Computed values

r²SCAN predicts that T2-MgAl2C2 has a volume of 11.4 Å³/atom. In experiments on it, the volume is 11.49 Å³/atom (298 K, diffraction). PBEsol gives delafossite CuGaO2 [R-3m] a volume of 10.9 Å³/atom. In experiments on it, the volume is 11.32 Å³/atom (diffraction). PBEsol gives C2 Hf1 Si1 [P3m1, No. 156] a volume of 13.0 Å³/atom. SevenNet-0 (machine-learned potential) predicts that ordered Hf0.25Zr0.75N [P4/mmm, No. 123] has a volume of 12.1 Å³/atom. Tersoff (force field) gives B3 ZnO (-1% uniaxial strain along [001]) a volume of 11.8 Å³/atom. In the lab, unstrained ZnO (P63mc) shows a volume of 11.90 Å³/atom (293 K, diffraction). LDA predicts that Lu1 Ru1 [Pm-3m, No. 221] has a volume of 17.2 Å³/atom. In the lab, Lu1 Ru1 (Pm-3m) shows a volume of 18.45 Å³/atom (diffraction). LDA gives Cs2AgInCl6 double perovskite [Fm-3m, No. 225] a volume of 26.4 Å³/atom. Measurements on it find a volume of 28.68 Å³/atom (213 K, diffraction). r2SCAN+SOC predicts that Ir1 Ru1 Ti1 W1 [P4mm, No. 99] has a volume of 15.0 Å³/atom.